Calculated properties

crystal; space group; functional; computed energy band gap [eV]; experiment
lithium gallium sulfide; Pmn21; revPBE; 1.62; LiGaS2 (Pna21): optical gap 4.02 eV (at 80 K, from a Tauc plot of absorption, on a single crystal)